Calculations on Cd2OTe in I-42d with DFT (r2SCAN) yield a cadmium electric field gradient (Vzz) of -9.36 ×10²¹ V/m², a Cd-site field-gradient asymmetry parameter of 0.36, an oxygen electric field gradient (Vzz) of 2.82 ×10²¹ V/m², an O-site field-gradient asymmetry parameter of 0.00, an O quadrupolar coupling magnitude of 1.75 MHz and a highest zero-field quadrupole resonance frequency of the O nuclei of 0.524 MHz.
Calculations on Ti₂K₆O₇ in #14 with r²SCAN + spin-orbit coupling yield a spin-orbit-induced spin splitting in the valence band of 0.00 meV, a linear-in-k valence-band spin-splitting parameter of 0.00 eV Å, a spin splitting of the conduction band of 0.00 meV and a linear spin-splitting coefficient of the conduction band of 0.00 eV Å.
Calculations on GaNi₃Y₂Si₄ in #115 with DFT (r2SCAN) yield a cell volume per atom of 15.2 Å³ per atom.
Calculations on VK₂Te₃ in #2 with r²SCAN+rVV10 shifted to the HSE06 gap yield a refractive index at 589 nm at 32° to the c axis of 2.53, a n (λ = 589 nm, E at 9° to a) of 2.71 and a n (λ = 589 nm, E at 47° to b) of 3.42.
With r²SCAN+U, we obtain for VC₂O₆ in #122 a vanadium electric field gradient (Vzz) of 10.3 ×10²¹ V/m², a V-site field-gradient asymmetry parameter of 0.27, a V quadrupolar coupling magnitude of 13.0 MHz, a highest zero-field quadrupole resonance frequency of the V nuclei of 2.76 MHz, a carbon electric field gradient (Vzz) of 2.39 ×10²¹ V/m² and a C-site field-gradient asymmetry parameter of 0.34.
Calculations on SiO2 in Cm with hybrid DFT (HSE06) yield a computed minimum direct energy gap of 7.41 eV and a bandgap calculated with spin–orbit coupling (SOC) of 7.41 eV. Experimentally, SiO2 (P42/mnm) has an optical gap of 8.75 eV (single crystal, 290 K, optical absorption threshold). Experimentally, SiO2 (phase not stated) has a band gap of 9.0 eV (300 K).
Calculations on PdBa₃As₄ in #71 with r²SCAN+rVV10 yield a fraction of incident sunlight absorbed by an opaque specimen of 65 %, a luminous transmittance T_lum for a 10 nm thin film of 43 %, a width of the hyperbolic region of 0.00 eV and a mean imaginary dielectric constant ε₂ due to interband transitions at wavelengths of 800 to 2500 nm of 6.7.
Calculations on Tl₂CsBrF₂ in #11 with r²SCAN+rVV10 yield an average electron effective mass of 0.85 m_e.
With hybrid DFT (HSE06), we obtain for RuCa₄O₆ in #167 a computed minimum direct energy gap of 1.94 eV.
Calculations on MnZn₂Br₆ in #72 with r²SCAN+U+rVV10 yield a cell volume per atom of 30.6 Å³ per atom.
With DFT (r2SCAN), we obtain for ZnEuIO₆ in #149 a cell volume per atom of 12.9 Å³ per atom.
Calculations on RaNb2F11 in Ibam with DFT (r2SCAN) yield an enthalpy of formation of -3.50 eV per atom.
With DFT (r2SCAN), we obtain for Mg₃ScY₂ in #123 an unscreened Drude plasma energy of 3.62 eV, a minimum principal-axis bare plasma energy ħω_p,min of 3.53 eV, an energy of the lowest-lying plasmon of 11.58 eV, a localised surface plasmon Q factor (−ε1/ε2) for 633 nm light of 0.13, a fraction of incident sunlight absorbed by an opaque specimen of 44 % and a luminous transmittance T_lum for a 10 nm thin film of 28 %.
With r²SCAN+rVV10, we obtain for Ge₄Sb₂Te₇ in #166 a B0 of 40 GPa.
With r²SCAN shifted to the HSE06 gap + spin-orbit coupling, we obtain for Bi₂O₉S₂ in #2 a static index of refraction (electronic only) of 1.87, a high-frequency dielectric constant ε∞ of 3.49, a n at 589 nm of 1.91, a long-wavelength refractive-index anisotropy of 0.019, a refractive-index anisotropy at 589 nm of 0.023 and a constringence of 26.
Calculations on IrH7F12 in C2/m with r²SCAN+rVV10 yield an Ir-site μ_spin magnitude (incl. SOC) of 0.80 Bohr magnetons.
Calculations on Hf2TaFe in P4/mmm with DFT (r2SCAN) yield a Hf-site μ_spin magnitude (incl. SOC) of 0.15 Bohr magnetons, a Fe-site μ_spin magnitude (incl. SOC) of 1.26 Bohr magnetons and a net spin magnetic moment including spin–orbit interaction of 0.53 μB per formula unit.
With DFT (r2SCAN), we obtain for Zn₅Au₆Ca₃ in #59 a Drude plasma energy ħΩ_p of 4.33 eV, a root-mean-square Fermi velocity of 6.10 ×10⁵ m/s, a figure of merit ρ0λ of 17.3 ×10⁻¹⁶ Ω m², a lowest plasma frequency ωp of 3.16 eV, a plasma frequency along the direction where it is highest of 5.38 eV and a resistivity scaling figure of merit ρλ for the best axis of 11.7 ×10⁻¹⁶ Ω m².
With r²SCAN+rVV10, we obtain for Y2I3 in C2/m a cell volume per atom of 38.7 Å³ per atom.
Calculations on Al₁₄GaGe in #38 with DFT (r2SCAN) yield a CIELAB lightness L* of 97, a CIE a* of 0.00, a b* of 0.00 and a chroma C* of 0.00.
With r²SCAN shifted to the HSE06 gap + spin-orbit coupling, we obtain for PbGeI₄ in #12 a static index of refraction (electronic only) of 2.66, a high-frequency dielectric constant ε∞ of 7.09, a n at 589 nm of 3.02, a long-wavelength refractive-index anisotropy of 0.135, a refractive-index anisotropy at 589 nm of 0.270 and a photon energy at which the direct absorption coefficient reaches 1 μm⁻¹ of 2.33 eV.
With DFT (r2SCAN), we obtain for Hg in #191 a cell volume per atom of 27.1 Å³ per atom. In experiments on Hg (P21/c), the volume is 45.13 Å³/atom (diffraction).
With DFT (r2SCAN), we obtain for Ga₂InAg₂ in #12 an ε′(633 nm) of -21 and an absorptive part ε2 of the complex permittivity for 633 nm light of 26.
With DFT (r2SCAN), we obtain for Fe5Al3 in Cmmm a Fe-3d N(EF) per eV per Fe atom of 0.81 and an Al-3p N(EF) per eV per Al atom of 0.24.